Simulation summary

* orthorhombic PbPt$_{3}$S$_{4}$ (lead platinum sulfide) (Pmmm): PET-OMAD-S (machine-learned potential) (remark: without LO-TO splitting) top optical phonon 443 cm⁻¹
* rhombohedral ZnMgGe$_{2}$O$_{6}$ (R3): PET-OMAD-S (machine-learned potential) (remark: without LO-TO splitting) top optical phonon 678 cm⁻¹
* tetragonal GeSi$_{3}$ (P$\bar{4}$m2), +2% biaxial strain in the (100) plane: DFT (PBE) (remark: without LO-TO splitting) top optical phonon 467 cm⁻¹ [experiment: Si0.75Ge0.25 (diamond-type random alloy, Fd-3m): highest zone-centre phonon = 502 cm⁻¹ (film, 300 K, Raman scattering)]
* orthorhombic In$_{2}$PAs (Pmn2$_{1}$): PBE+D3(BJ) (remark: without LO-TO splitting) top optical phonon 316 cm⁻¹
* Co3Ru3MoTa (P4mm, no. 99): MACE-MPA-0 (machine-learned potential) (remark: without LO-TO splitting) top optical phonon 215 cm⁻¹
* monoclinic Pd$_{3}$As$_{2}$Se$_{2}$ (C2/m): MACE-MPA-0 (machine-learned potential) (remark: without LO-TO splitting) top optical phonon 213 cm⁻¹
* Ge5Si9 (Cm): GFN1-xTB (tight binding) (remark: without LO-TO splitting) top optical phonon 435 cm⁻¹
* trigonal Cu$_{2}$ScAlO$_{4}$ (copper scandium aluminum oxide) (P$\bar{3}$m1): r2SCAN meta-GGA (remark: without LO-TO splitting) top optical phonon 771 cm⁻¹